Computed values

We ran DFT (PBEsol) on Pd (at 7.5 gigapascals) and found that its volume per atom is 14.0 Å³ per atom. In the lab, Pd (Fm-3m) at ambient pressure shows a volume of 14.75 Å³/atom (diffraction). When Sc<sub>2</sub>NAs [P3m1] is calculated with DFT (PBEsol), the volume per atom is 19.7 Å³ per atom. When Be3ZnO4 [I-42m] (+0.5% biaxial strain in the (001) plane) is calculated with PET-MAD-S 1.6 (machine-learned potential), the volume per atom is 8.0 Å³ per atom. When LiInO<sub>2</sub> [P4/mmm] is calculated with DFT (PBE), the volume per atom is 10.6 Å³ per atom. When NbRu<sub>2</sub>Ti [Fm-3m] is calculated with DFT (PBE), the volume per atom is 15.3 Å³ per atom. We ran DFT (PBEsol) on antifluorite Be<sub>2</sub>C (uniaxially strained by -0.75% along [111]) and found that its volume per atom is 6.7 Å³ per atom. In experiments on unstrained Be2C (Fm-3m), the volume is 6.77 Å³/atom (diffraction). When wurtzite CdSe [P6<sub>3</sub>mc] (+0.8% biaxial strain parallel to (0001)) is calculated with bond-order (force field), the volume per atom is 27.9 Å³ per atom. Experiment gives unstrained CdSe (P63mc) a volume of 28.05 Å³/atom (diffraction). We ran SevenNet-0 (machine-learned potential) on Na<sub>3</sub>Ag<sub>3</sub>P<sub>2</sub> [Pmmm] and found that its volume per atom is 24.8 Å³ per atom. When ideal beta-cristobalite GeO2 [Fd-3m] (-1% biaxial strain in the (110) plane) is calculated with PET-OMat-S (machine-learned potential), the volume per atom is 21.0 Å³ per atom. Measurements on unstrained GeO2 (P42/mnm) find a volume of 9.26 Å³/atom (diffraction). When Ti<sub>4</sub>AlN<sub>3</sub> [P6<sub>3</sub>/mmc] (-0.8% biaxial strain parallel to (0001)) is calculated with GFN1-xTB (tight binding), the volume per atom is 10.1 Å³ per atom. In experiments on unstrained Ti4AlN3 (P63/mmc), the volume is 11.33 Å³/atom (diffraction). When Pb<sub>2</sub>ZrTiO<sub>6</sub> [P4mm] (uniaxially strained by +0.5% along [110]) is calculated with CHGNet 0.3.0 (machine-learned potential), the volume per atom is 14.4 Å³ per atom. We ran GFN1-xTB (tight binding) on ZrTi3N4 [C2/m] (+1% biaxial strain in the (010) plane) and found that its volume per atom is 9.5 Å³ per atom.